Simulation summary

Mg4SnSiO8 [F-43m] / r2SCAN+D3(BJ) / theoretical energy band gap: 3.96 eV
HfSn2Se6 [C2/m], neutral Se interstitial, 27-atom cell, from the pure elements / optB86b-vdW (remark: doubtful: it includes the strain energy of another functional's geometry) / defect formation energy: 1.10 eV
SnReS4, nanosheet / DFT (PBEsol) / theoretical energy band gap: 0.00 eV
CrMoCN [P3m1], (11-20) surface, 8.4 Å film / DFT (r2SCAN) (remark: doubtful) / average DOS within approximately ±0.2 eV of the Fermi level: 0.506 states/eV per atom
In [Im-3m], (110) surface, 7.9 Å film / DFT (PBEsol) / average DOS within approximately ±0.2 eV of the Fermi level: 0.510 states/eV per atom
MgZn4S4O [Imm2] / HSE03 / theoretical energy band gap: 2.61 eV
wurtzite-derived magnesium germanium nitride (100) surface, thickness t = 13.9 Å / HSE06@PBE / theoretical Eg (direct): 2.582 eV [lab value: MgGeN2 (Pna21): band gap = 4.28 eV (film, optical transmittance)]
ordered InSe0.5S0.5 [R3m], iodine atom occupying a selenium lattice site, sublattice concentration 1/7 / PBEsol+D3 (remark: doubtful: it includes the strain energy of another functional's geometry) / substitution energy: 0.64 eV
B3 aluminum phosphide, neutral aluminum on the phosphorus site, simulation box of 32 atoms / DFT (PBE) / mean outward NN displacement Δr around the defect: 0.168 Å / largest host-atom relaxation distance: 0.168 Å
Na2PdC2 (11-20) surface [P-3m1], thickness t = 4.5 Å / DFT (PBEsol) / EA: 1.94 eV
Ta2PdS6 [C2/m] / PET-OMat-S (machine-learned potential) (remark: doubtful: it includes the strain energy of another functional's geometry) / ΔEf: -0.84 eV per atom
ZrSnSe4, nanosheet / DFT (PBE) (remark: doubtful) / WF: 5.78 eV
In2GaAsSb2 [Cm] / PET-OMat-S (machine-learned potential) / cell volume per atom: 31.9 Å³ per atom
ordered In0.2Ga0.8As0.8Sb0.2 (11-20) surface [R3m], thickness t = 6.2 Å / DFT (r2SCAN) (remark: doubtful: it includes the strain energy of another functional's geometry) / surface formation energy: 0.63 J/m^2
ordered Ga0.125Al0.875 [R-3m] / TPSS / average DOS within approximately ±0.4 eV of the Fermi level: 0.378 states/eV per atom
ScGaZnO4 [R3m] / DFT (r2SCAN) / theoretical energy band gap: 2.94 eV
Sn2Si4C3Ge3 [Pmm2], neutral Si vacancy (next to 4 C), 24-atom cell / DFT (PBEsol) (remark: doubtful: the cell, or its vacuum, may be too small for this result) / average DOS within approximately ±0.4 eV of the Fermi level: 0.258 states/eV per atom
AlGa2As3 [I-4m2], neutral gallium on the aluminum site, simulation box of 54 atoms / DFT (PBE) / mean outward NN displacement Δr around the defect: 0.012 Å / largest host-atom relaxation distance: 0.012 Å
NbSSe [P63mc] / PBE+D3(BJ) / average DOS within approximately ±0.2 eV of the Fermi level: 0.865 states/eV per atom
chalcopyrite cadmium germanium phosphide (110) surface, thickness t = 8.1 Å / DFT (r2SCAN) / theoretical energy band gap: 1.03 eV [lab value: bulk CdGeP2 (I-42d): band gap = 1.8 eV (0 K)]
TiRuO4 (100) surface [P-421m], thickness t = 4.6 Å / MACE-MPA-0 (machine-learned potential) / surface formation energy: 0.92 J/m^2
AlGaN2 [P3m1], neutral Al-on-Ga antisite, 36-atom cell, from the pure elements / PET-OMat-S (machine-learned potential) / defect formation energy: -1.92 eV
GaS [R-3m], sheet, 2 layers / r2SCAN+D3(BJ) / EA: 3.63 eV
Hf3NbN4 [Pm-3m], neutral hafnium on the niobium site, 32-atom cell, chemical potentials of the pure elements / DFT (PBE) / defect formation energy: -1.62 eV
TiTaSi4 (010) surface [Amm2], thickness t = 5.3 Å / DFT (PBEsol) / WF: 4.68 eV
A15 Nb3Ge [Pm-3n] / DFT (PBE) (remark: doubtful) / average DOS within approximately ±0.4 eV of the Fermi level: 1.043 states/eV per atom
MgPbSeTe (11-20) surface [R3m], thickness t = 6.4 Å / DFT (r2SCAN) / mean distance to the closest neighbouring atom: 2.733 Å / distance between the top and bottom atomic planes of the slab: 4.480 Å / shortest interatomic distance: 2.494 Å
ordered W0.5Mo0.5N (11-20) surface [P63/mmc], thickness t = 7.0 Å / DFT-LDA / WF: 4.69 eV
ordered Al0.5Ga0.5Cl3, lead atom occupying a gallium lattice site in a sheet, sublattice concentration 1/4 / DFT (PBE) (remark: doubtful: it includes the strain energy of another functional's geometry) / substitution energy: 1.68 eV
Sc6CdIn [P-6m2], tungsten atom occupying a scandium lattice site (site 2 of 2), sublattice concentration 1/18 / DFT (PBE) (remark: doubtful: the average over energy may be far from the value at the Fermi level itself, and can even change the other way) / average DOS within approximately ±0.4 eV of the Fermi level: 1.211 states/eV per atom
lithium indium oxide [P4/nmm], at a (001) biaxial strain of +1.5%, indices referred to the ordered structure's axes / hybrid DFT (HSE06) / theoretical largest energy gap near the Fermi level: 2.627 eV / theoretical occupied-unoccupied gap: 2.627 eV [lab value: unstrained LiInO2 (tetragonal, I41/amd): band gap = 4.0 eV (powder, UV-vis diffuse reflectance)]
CdZnSb3I [Cc] / DFT-LDA / electron band mass: 0.22 m_e